Simulation summary

When MgAl2O4 (P21/c, no. 14) is calculated with HSE, the calculated Eg^dir is 5.81 eV.

When YSeF (P21/m, no. 11) is calculated with HSE, the calculated Eg^dir is 3.03 eV.

When Ca2Pd2Sn (Fdd2) is calculated with r²SCAN, the total magnetic moment per atom is 0.00 μB per atom.

When B3 MgTe is calculated with G0W0 from r2SCAN, the calculated G0W0 band gap is 4.17 eV. Measurements on it find a band gap of 3.67 eV (2 K).

We ran r²SCAN on TiRhSi (Pnma, no. 62) and found that its elastic shear modulus is 99 GPa and its elastic modulus is 255 GPa.

We ran r²SCAN on Nb2Tc (I4/mmm) and found that its E_f is -0.32 eV per atom.

We ran r²SCAN on ordered Mg0.2Cd0.8Se (P3m1, no. 156) and found that its total magnetic moment per atom is 0.00 μB per atom.

When Ba4HfTi3O12 (I4mm, no. 107) is calculated with r²SCAN, the calculated electronic band gap is 2.50 eV.

We ran r²SCAN on Sr5Nb5O17 (Immm, no. 71) and found that its E_f is -3.19 eV per atom.

We ran r²SCAN on the (001) face of orthorhombic perovskite SrRuO3 and found that its surface energy γ is 1.35 J/m².

When Bi2GeTe4 (R-3m) is calculated with r²SCAN, the ρ_calc is 7.06 g/cm^3, the E_compound − E_competing phases is 35 meV per atom and the cohesive energy (E_coh) is 2.69 eV per atom. When it is measured, the density is 7.54 g/cm³ (hexagonal, experimental density).

We ran DD-r2SCANH with spin-orbit coupling on ZrW2O8 (P213) and found that its DD-r2SCANH minimum direct gap minus fundamental gap is 0.07 eV.

When the (10-10) face of LaRhIn (P-62m, no. 189) is calculated with r²SCAN, the WF is 2.77 eV.

When the (001) face of W2Be (I4/mcm, no. 140) is calculated with r²SCAN, the WF is 5.07 eV.

We ran G0W0 from r2SCAN (with r2SCAN's spin-orbit coupling added) on Ag2HgGeTeS3 (Cm, no. 8) and found that its calculated Eg^dir (G0W0+SOC) is 0.89 eV and its calculated energy difference between the lowest direct and fundamental quasiparticle gaps (G₀W₀ including spin–orbit coupling) is 0.06 eV.

When AgZn18W17N36 (P-6m2) is calculated with r²SCAN, the volume per atom is 9.9 Å^3/atom.